Computed values

We ran HSE06 on KBiIn2I5Cl (P1) and found that its average volume per atom is 46 Å3/atom.
We ran r2SCAN on C54-titanium disilicide (uniaxial [100] strain of +1.2%) and found that its average volume per atom is 14 Å3/atom. In the lab, unstrained TiSi2 (Fddd) shows a volume of 14.14 Å³/atom (diffraction).